HSE06 run on diamond-cubic Ge in Fd-3m, (111) surface, 13.3 Å film, hydrogen-capped finished: ionization potential = 4.79 eV
PW91 run on Ti2Hf(11-20) slab in P-6m2, 9.3 Å thick finished: work function = 3.75 eV
PBE+D3(BJ) run on lithium hydroxide in P4/nmm finished: volume = 8.4 Å³ per atom [measured: volume 9.08 Å³/atom (diffraction)]
PBEsol run on fluorite-type CuAl2 in Fm-3m finished: lattice constant a = 5.721 Å, density = 4.169 g/cm³, mean distance to the nearest neighbour = 2.477 Å, shortest distance between two atoms = 2.477 Å [measured: CuAl2 (I4/mcm): density 4.35 g/cm³]
rev-vdW-DF2 run on lead(II) bromide in Pnma, two-dimensional (2D) nanosheet, 1 monolayer finished: mean distance to the nearest neighbour = 3.062 Å, height between the outermost atoms = 3.416 Å, lattice constant a = 4.402 Å
PET-OMat-S (machine-learned potential) run on Zr3Hf2N5(010) slab in Immm, 6.8 Å thick finished: surface energy = 1.14 J/m²
r2SCAN run on MgZnO2 in R-3m, N substituting for O, under +2.4% of biaxial strain in the (0001) plane ({111} on the underlying cubic axes), 1 in 14 finished: net spin moment of the cell = 1 μB, largest spin moment on one atom = 0.456 μB
r²SCAN+rVV10 run on titanium aluminide in C2/m, Mg incorporated on the Ti sublattice (Mg_{Ti}), site fraction 1/18 (remark: doubtful: it includes the strain energy of another functional's geometry) finished: substitution energy = 1.03 eV
LDA (VWN) run on Ni2CuAl3 in Cmmm, neutral Ni-on-Cu antisite, 24-atom cell finished: density of states within about 0.4 eV of the Fermi level = 0.330 states/eV per atom
PBE0@PBE run on yttrium niobate(001) slab in P2/c, 5.3 Å thick finished: electron affinity = 2.15 eV
PBE run on Li5CuO2S in P4/mmm, neutral S-on-Cu antisite, 36-atom cell finished: mean outward shift of the defect site's first shell of neighbours = 0.102 Å, largest shift of a host atom = 0.102 Å
r2SCAN run on Hf3P2S3 in P-62m (remark: doubtful: the cell is unstable against strain in DFT) finished: elastic constant C11 = 255.7 GPa, elastic constant C12 = 113.4 GPa, elastic constant C13 = 34.73 GPa, elastic constant C33 = 160.1 GPa, elastic constant C44 = -14.88 GPa
PET-OMat-S (machine-learned potential) run on B4N3P(010) slab in Cm, 5.5 Å thick (remark: doubtful: the cells may differ in a second way, such as a distortion that only some of them made, so their differences needn't come from the stated change) finished: surface energy = 0.11 J/m²
PBE run on HfZrO4 in P21/m, (010) surface, 7.2 Å film finished: electron affinity = 2.35 eV
LDA run on Mo2SSeTe2 in P3m1, Fe substituting for Mo (next to 3 S and 3 Te), 1 in 8 finished: net spin moment of the cell = 2.001 μB, largest spin moment on one atom = 1.943 μB
LAK run on GaAlIn2O6 in Cm (remark: doubtful) finished: hole mass (harmonic mean over directions) = 4.956 m_e
PBEsol run on TlRbTe(010) slab in Pnma, 10.2 Å thick finished: mean distance to the nearest neighbour = 3.240 Å, distance between the film's outermost nuclei = 7.859 Å, shortest distance between two atoms = 3.016 Å
PBEsol run on Sn3Ge3N8 in R-3m, In incorporated on the Ge sublattice (In_{Ge}) (4-fold site), site fraction 1/6 finished: lattice constant a = 6.184 Å, lattice constant c = 15.14 Å, mean distance from the doped site to its 4 nearest neighbours = 2.099 Å, change in volume per atom = 3.262 %
PBEsol run on MgAg2Al in Fm-3m, Pd substituting for Ag, 1 in 16 finished: density of states within about 0.4 eV of the Fermi level = 0.236 states/eV per atom
PBEsol run on hexagonal molybdenum phosphide(11-20) slab, 4.9 Å thick finished: density of states within about 0.2 eV of the Fermi level = 0.399 states/eV per atom
PBE run on Al4GaAs4Sb in R3m finished: volume = 24.9 Å³ per atom
PET-OMat-S (machine-learned potential) run on ZrTaC2 in P4/mmm, (110) surface, 9.2 Å film finished: surface energy = 1.33 J/m²
LDA run on filled skutterudite Os4CeP12 finished: lattice constant a = 8.035 Å [measured: a = 8.063 Å (X-ray diffraction)]
PBE run on NiPdGeSi in Pmn21 finished: density of states within about 0.4 eV of the Fermi level = 0.317 states/eV per atom